DFT results

Cu1 I1 Te2 Zn2 in #156 by HSEsol => atomic volume 28 Å^3/atom
Ca3 Cl3 Ge1 in #221 by r²SCAN+rVV10 => atomic volume 27 Å^3/atom
B1 Ni6 Si2 in #189, (10-10) surface, spin-paired calculation by r²SCAN => specific surface energy 2.3 J/m²
Be2PH in I-42d by HISS => theoretical electronic band gap at the HISS level 0.00 eV
N2 Ru1 W1 in #194 by r²SCAN+rVV10 => E_form 0.1 eV/atom
Cu1 Se3 Tl1 Zr1 in #63, temperature: 300 by Boltzmann equation in r²SCAN+rVV10 => BTE-calculated mean phonon thermal conductivity κph at 300 K using the r²SCAN functional 1.32 W/(m·K), lattice contribution to the thermal conductivity along the least conducting axis at 300 K, calculated by solving the BTE with the r²SCAN functional 0.56 W/(m·K), ratio of κL in the most conductive direction to that in the least conductive at 300 K (Boltzmann transport, r²SCAN) 3.56, mean relative phonon linewidth at 300 K (BTE, r2SCAN) 3.91 %, off-diagonal fraction κOD/κL at 300 K (BTE, r2SCAN) 14.19 % [expt.: thermal conductivity = 1.15 W/(m K) (295 K)]
TiMnFeAl in F-43m by r²SCAN => magnetic moment 1.0 μB per atom
CsAgZnTiS4 in P2 by HSEsol => theoretical VBM–CBM gap 2.9 eV
BeP2 in P21/c, carriers: electrons by PBEsol, with HSE06's band energies => weighted electron mobility μ(m*_DOS/me)^(3/2) 520 cm2/V·s, electron transport lifetime τtr 120 fs, magnitude of the Seebeck coefficient at an electron concentration of 10¹⁸ cm⁻³ in that model 440 μV K⁻¹, conduction-band density-of-states mass from the HSE06 band structure 1.15 mₑ
B4 Co1 Sc1 in #65, spin-orbit: if heavy by linear response in r²SCAN => electron-phonon coupling parameter λel-ph 0.30
Fe3Pd2 in I4/mmm by r²SCAN => shear modulus μ 52 GPa, modulus of elasticity 143 GPa
Cr1 O4 W1 in #65 by r²SCAN+U => energetic preference for ferromagnetism over the lowest-lying alternative ordering 3 meV per magnetic atom
Ge1 I2 Sr2 in #11 by r²SCAN+rVV10 => E_form -1.5 eV/atom
Sr4Sn2Se9 in Pbam by r²SCAN+rVV10 with independent particles and HSE06's gap, where absorption reaches 1 per μm => photon energy at which the absorption coefficient reaches 1 μm⁻¹ 1.87 eV
SmPd5Au4 in P4/m by r²SCAN => resistivity ρ at 300 K 12 uOhm cm
Bi6 O12 U1 in #148 by r²SCAN => B0 55 GPa
B3 N1 O11 Si4 in #174 by GW (G0W0@r²SCAN) => theoretical VBM–CBM gap 7.4 eV
B2 C16 Ca1 in #8 by r²SCAN, at 300 K with vibrations => V(300 K) from r2SCAN with phonon contributions 11.64 Å^3/atom
CuAu-I-type MnPd by phonons alone in PBEsol, with the spins held in order, at 300 K => electron mean free path due to electron-phonon scattering at 300 K 43.1 nm, phonon contribution to the electrical resistivity at 300 K 12.21 uOhm cm
C1 N2 Sr1 in #58 by r²SCANh (remark: without LO-TO splitting) => top zone-centre optical mode 2095 cm⁻¹
Cs4ZnSnBi2Te2 in C2 by Boltzmann equation in r²SCAN => off-diagonal fraction κOD/κL at 300 K (BTE, r2SCAN) 19.67 %, ratio of κL in the most conductive direction to that in the least conductive at 300 K (Boltzmann transport, r²SCAN) 1.97, lattice contribution to the thermal conductivity along the least conducting axis at 300 K, calculated by solving the BTE with the r²SCAN functional 0.24 W/(m·K), mean relative phonon linewidth at 300 K (BTE, r2SCAN) 6.22 %, avg. lattice thermal conductivity (LTC) at 300 K with the r2SCAN meta-GGA 0.33 W/(m·K)
Ac1 Be2 O5 Sm1 in #14 by r²SCAN (remark: without LO-TO splitting) => top zone-centre optical mode 885 cm⁻¹
Y5Bi3O12 in Im-3m by r²SCAN => atomic volume 16 Å^3/atom
B2 Be2 O5 in #5, temperature: 300 by Boltzmann equation in PET-MAD, on a structure that the potential relaxed and DFT didn't => mean phonon thermal conductivity κph at 300 K from the Peierls-Boltzmann equation with a learned interatomic potential 55.27 W/(m·K), highest principal lattice thermal conductivity at 300 K from the Peierls–Boltzmann equation with a machine-learned force field 73.65 W/(m·K), MLIP-BTE phonon thermal conductivity at 300 K, minimised over all directions 41.23 W/(m·K), MLIP-based Boltzmann-transport lattice thermal conductivity anisotropy (highest/lowest direction) at 300 K 1.79, average lattice thermal conductivity without isotope scattering at 300 K from the Boltzmann transport equation with a machine-learned interatomic potential 55.99 W/(m·K), mode-averaged relative phonon linewidth ⟨Γ/ω⟩ (MLFF + BTE, 300 K) 0.47 %
Li2 S4 Sr1 Ti1 in #121 by r²SCAN => atomic volume 22 Å^3/atom
Cu1 Ni3 Si4 in #6, (11-1) surface, spin-paired calculation by r²SCAN => specific surface energy 1.4 J/m²
Ba2 Hg3 S2 in #129 by r²SCAN => net transport spin polarization along the majority-spin direction 0.00 %, ħω_p (minimum over directions) 0.26 eV, maximum plasma frequency over all directions 2.47 eV, ρλ product 86.7 10⁻¹⁶ Ω m², ρ × λ (best axis) 58.5 10⁻¹⁶ Ω m², √⟨v_F²⟩ 6.88 10⁵ m/s
kolymite (Cu7Hg6) by r²SCAN => ρ_calc 12.91 g cm⁻³, cohesive energy of the solid 2.15 eV/atom, DOS at the Fermi level 0.361 per eV per atom [expt.: density = 13 g/cm³ (kolymite, measured directly)]
Cs1 Hf7 In1 O16 in #1 by r²SCAN => E_form -3.4 eV/atom
K4Sr28Sn11Bi28 in P23 by r²SCAN+rVV10 => magnetic moment 0.0 μB per atom
Br1 F3 H1 Si1 Y1 in #10 by r²SCAN => B0 17 GPa
O4 Ta1 V1 in #109, temperature: 300 by Boltzmann equation in the hybrid HSE06 => HSE06 mean relative line width of the phonon modes at 300 K from the Peierls-Boltzmann equation 1.64 %